With DFT (LDA), we obtain for rhombohedral germanium telluride a volume per atom of 26.0 Å^3/atom. In the lab, GeTe (Fm-3m) shows a volume of 26.81 Å³/atom (diffraction). With MACE-MPA-0 (machine-learned potential), we obtain for yttrium oxyselenide (Y2O2Se) (space group I4/mmm, no. 139) a volume per atom of 17.9 Å^3/atom. Calculations on KH2N (space group P4_2/ncm, no. 138) with PET-OMat-S+D3(BJ) (machine-learned potential) yield a volume per atom of 12.4 Å^3/atom. Experimentally, KH2N (P21/m) has a volume of 13.86 Å³/atom (diffraction). With DFT-PBE, we obtain for ilmenite-type calcium stannate a volume per atom of 13.9 Å^3/atom. As measured, it has a volume of 13.29 Å³/atom (diffraction). With DFT-PBEsol, we obtain for CuGaW2O8 (space group C2/c, no. 15) a volume per atom of 10.7 Å^3/atom. With DFT-PBE, we obtain for platinum (Pt) a volume per atom of 15.6 Å^3/atom. Experiment gives it a volume of 15.09 Å³/atom (diffraction). Calculations on CuGaPCl (space group R3m, no. 160) with SevenNet-l3i5+D3(BJ) (machine-learned potential) yield a volume per atom of 19.6 Å^3/atom. Calculations on TiNb (space group Pm-3m) with DFT-PBE yield a volume per atom of 17.4 Å^3/atom. With DFT-PBEsol, we obtain for InAl3As2P2 (space group C2) a volume per atom of 22.7 Å^3/atom. With SCAN, we obtain for SiGe5 (space group P2_1, no. 4) a volume per atom of 20.4 Å^3/atom. With DFT-r2SCAN, we obtain for HfZr3Se4S4 (space group C2) a volume per atom of 25.3 Å^3/atom. With DFT-PBE, we obtain for CdZn2O3 (space group Cm, no. 8) a volume per atom of 13.8 Å^3/atom. With DFT-PBEsol, we obtain for CaCdNi5Zn5 (space group P3m1, no. 156) a volume per atom of 14.3 Å^3/atom. Calculations on Sb2Se2Te (space group R3m, no. 160) with r2SCAN+D3(BJ) yield a volume per atom of 28.8 Å^3/atom. Experimentally, it has a volume of 28.79 Å³/atom (diffraction). With DFT-PBE, we obtain for HfGeSiN4 (space group P2_1/m, no. 11) a volume per atom of 13.3 Å^3/atom. With DFT (LDA), we obtain for chromium disulfide (CrS2) (space group I-42d, no. 122) a volume per atom of 19.1 Å^3/atom. Calculations on AlInSbBi (space group Pmm2, no. 25) with PBE+D3(BJ) yield a volume per atom of 26.9 Å^3/atom. Calculations on Pt2Se2TeS (space group Pm, no. 6) with PBE+D3(BJ) yield a volume per atom of 20.4 Å^3/atom. With PET-OMat-S (machine-learned potential), we obtain for zirconium silicate (ZrSiO4) (space group C2, no. 5) a volume per atom of 23.7 Å^3/atom. As measured, ZrSiO4 (I41/amd) has a volume of 10.99 Å³/atom (diffraction). Calculations on ordered Al0.5In0.5N (space group P-4m2, no. 115) with MACE-MPA-0 (machine-learned potential) yield a volume per atom of 12.9 Å^3/atom. Calculations on ordered ScAs0.75P0.25 (space group Pm-3m, no. 221) with DFT-PBEsol yield a volume per atom of 19.4 Å^3/atom. With MACE-MPA-0 (machine-learned potential), we obtain for Mg2SnSiO6 (space group R3, no. 146) a volume per atom of 10.4 Å^3/atom. Calculations on Zr3Si3N8 (space group C2, no. 5) with DFT-PBE yield a volume per atom of 12.1 Å^3/atom. With DFT-PBEsol, we obtain for Rh2Al9 (space group P21/c) a volume per atom of 15.9 Å^3/atom. Experiment gives Rh2Al9 (P21/c) a volume of 16.11 Å³/atom (diffraction).